DFT results

orthorhombic LaFe3O6 (space group Iba2, orthorhombic); DFT (r2SCAN); maximum atomic magnetic moment μ_max: 3.64 Bohr magnetons; saturation magnetisation μ_0M_s: 0.00 T; energetic preference for ferromagnetism over the lowest-lying alternative ordering: -270 meV per magnetic atom
monoclinic BaLa3O3 (space group C2, monoclinic); DFT (r2SCAN); net spin moment: 0.0 Bohr magnetons per atom
orthorhombic barium disilicide; hybrid DFT (HSE06); theoretical energy band gap: 1.3 eV [observed: band gap 1.24 eV (diffuse reflectance)]
tetragonal Ba2Nb2O5 (space group P4/nmm, tetragonal); DFT (r2SCAN); crystallographic density Dx: 6.51 g/cm³; formation energy with respect to competing phases: 43 meV atom⁻¹; cohesion energy: 6.33 eV per atom; electronic density of states at the Fermi level N(EF): 0.23 per eV per atom
Sc3Co4Pd2In3 (space group I4/mmm), (116) surface; DFT (r2SCAN); WF: 4.2 eV
tetragonal bismuth (space group I41/amd, tetragonal); r²SCAN+rVV10; volume per atom: 33 Å3/atom [observed: Bi (R-3m): volume 35.07 Å³/atom (78 K, diffraction)]
orthorhombic Y2Cu2MgS5 (space group Cmc21, orthorhombic); r²SCAN+rVV10; crystallographic density Dx: 4.07 g/cm³; formation energy with respect to competing phases: 43 meV atom⁻¹; cohesion energy: 5.01 eV per atom
triclinic KCu2Cl4F (space group P-1, triclinic); r²SCAN+rVV10; crystallographic density Dx: 3.06 g/cm³; formation energy with respect to competing phases: 25 meV atom⁻¹; cohesion energy: 3.29 eV per atom
orthorhombic ordered In0.25Ga0.75N (space group Pmc21, orthorhombic), light: 520, lifetime: 1, gap: HSE06, bands: semilocal; AMSET (on r²SCAN's bands); μn in the cell: 1994.6 cm²/(V s); μp in the cell: 65.6 cm²/(V s)
MgCrO4 (space group Cmcm); DFT (r2SCAN); crystallographic density Dx: 3.23 g/cm³; formation energy with respect to competing phases: -81 meV atom⁻¹; cohesion energy: 5.02 eV per atom
triclinic Ni2SnO5 (space group P-1, triclinic); r²SCAN+U+rVV10 (remark: the magnetic order is undecided); net spin moment: 0.4 Bohr magnetons per atom
Mn2AuS3 (space group Ibam); DFT (r2SCAN); crystallographic density Dx: 5.16 g/cm³; cohesion energy: 3.78 eV per atom
triclinic Cu2PtRuO5 (space group P-1, triclinic); r²SCAN+U; formation enthalpy: -0.8 eV per atom
orthorhombic YAu3S3 (space group Fddd, orthorhombic); r²SCAN+rVV10; crystallographic density Dx: 8.22 g/cm³; formation energy with respect to competing phases: 65 meV atom⁻¹; cohesion energy: 4.41 eV per atom
monoclinic MnMo2O7 (space group C2/c, monoclinic); DFT (r2SCAN); crystallographic density Dx: 3.75 g/cm³; formation energy with respect to competing phases: 74 meV atom⁻¹; cohesion energy: 5.49 eV per atom
SrBiRuO6 (space group P312); hybrid DFT (HSE06); theoretical energy band gap: 2.2 eV
Rh2O3(II)-type iron(III) oxide; DFT (r2SCAN); formation enthalpy: -1.6 eV per atom [observed: Fe2O3 (trigonal, R-3c): formation enthalpy -822.2 kJ/mol (293 K)]
hexagonal MgV2Se3 (space group P-6m2, hexagonal); hybrid DFT (HSE06); theoretical energy band gap: 2.8 eV
tetragonal V2Mn2C (space group P4/mmm, tetragonal); DFT (r2SCAN); net spin moment: 0.5 Bohr magnetons per atom
orthorhombic InSn2Sb (space group Pmmn, orthorhombic); HSE06 with spin-orbit coupling; E_inv (HSE06, negative for inverted bands): -0.38 eV
AgPtSe2 (space group C2/m); r²SCAN+rVV10; net spin moment: 0.0 Bohr magnetons per atom
tetragonal AgGaI4 (space group I-4, tetragonal), (100) face; DFT (r2SCAN); ionization potential: 6.6 eV
monoclinic B5C38N5 (space group Cm, monoclinic); DFT (r2SCAN); volume per atom: 9 Å3/atom
orthorhombic PdN2O2F4 (space group Cmce, orthorhombic); DFT (r2SCAN); formation enthalpy: -0.7 eV per atom